DFT results

Task: estimate the DFT-LDA result for IrNiSn₄ (space group P4/mmm).
Answer: ΔE_f -0.18 eV/atom

Q: What does rVV10 give for In2S2BrI (space group Pmm2)?
A: The conduction-band effective mass is 0.19 m0.

In the lab, TaV2 (Fd-3m) shows a volume of 15.29 Å³/atom (diffraction).
Task: estimate the PET-OMat-S (machine-learned potential) result for C15 TaV2 (space group Fd-3m).
Answer: volume per atom 15.1 Å^3/atom

Task: estimate the r²SCAN+rVV10 result for Sc₂CuAgSn₂S₆ (space group Cm).
Answer: volume per atom 21.1 Å^3/atom

Q: What does PBEsol+DMFT give for Zr₄RuAlN₂ (space group P6̄m2)?
A: The largest long-lived d-shell local moment in the paramagnetic state is 0.082 Bohr magnetons, the largest equal-time local magnetic moment of any d shell is 1.514 Bohr magnetons and the m*/m_band is 1.045.

Task: estimate the r2SCAN meta-GGA result for GeS2 (space group Fdd2) (+0.8% uniaxial strain along [010]).
Answer: strain energy per atom 0.345 meV per atom and σ (uniaxial, tension positive) 0.456 GPa

Task: estimate the DFT (PBEsol) result for Sr₂Au₃Pb (space group R3̄m).
Answer: volume per atom 24.1 Å^3/atom

Q: What does r2SCAN meta-GGA give for Co₂AlSi₂ (space group P3̄m1) ((101̄0) plane strained biaxially by +0.75%)?
A: The volume per atom is 12.2 Å^3/atom.

Task: estimate the HSE06+D3(BJ) result for InGa₃Sb₄Se₄ (space group Cm).
Answer: hole effective mass (harmonic mean over directions) 0.555 m0, G_VRH 15.66 GPa, isotropic Young's modulus in the Voigt–Reuss–Hill (VRH) scheme 39.57 GPa, maximum phonon frequency at Γ (simulation cell) 268.1 cm⁻¹, E_mix (ref. InSbSe and GaSbSe, both Pm) 6.476 meV per atom and Voigt-Reuss-Hill Poisson ratio ν_VRH 0.263

Task: estimate the r²SCAN+SOC result for nickel(II) telluride (space group R3̄m).
Answer: computed bandgap 0.00 eV

Task: estimate the rVV10 result for AgNCO (space group P21/m) (-3% uniaxial strain along [100]).
Answer: computed direct band gap 3.004 eV

Q: What does r2SCAN meta-GGA give for Ba2ZrGeO6 (space group Fm-3m)?
A: The Voigt-Reuss-Hill Poisson ratio ν_VRH is 0.246, the polycrystalline P-wave velocity is 6.891 km s⁻¹, the transverse wave speed c_T in a polycrystalline solid is 4.002 km s⁻¹ and the elastic Debye temperature θ_D is 558.7 K.

Task: estimate the r²SCAN+D3(BJ) result for BaVSbO₆ (space group P312).
Answer: static dielectric constant 23.8

Task: estimate the HSE06 hybrid DFT result for Sc₂RuCo (space group Fm3̄m).
Answer: density of electronic states g(E) within roughly 0.2 eV on either side of the Fermi level 0.418 states/eV per atom and average band velocity magnitude at E_F 7.846 10⁵ m/s

Q: What does TM give for IrRhIn₂ (space group P4/mmm)?
A: The volume per atom is 16.5 Å^3/atom.

Q: What does r2SCAN meta-GGA give for rhombohedral Bi (space group R-3m) (+1.6% biaxial strain in the (11-20) plane, other dimensions held)?
A: The avg. NN distance r_NN is 3.082 Å, the minimum first-shell distance around Bi is 3.082 Å and the maximum first-shell Bi–neighbour separation r_max is 3.727 Å.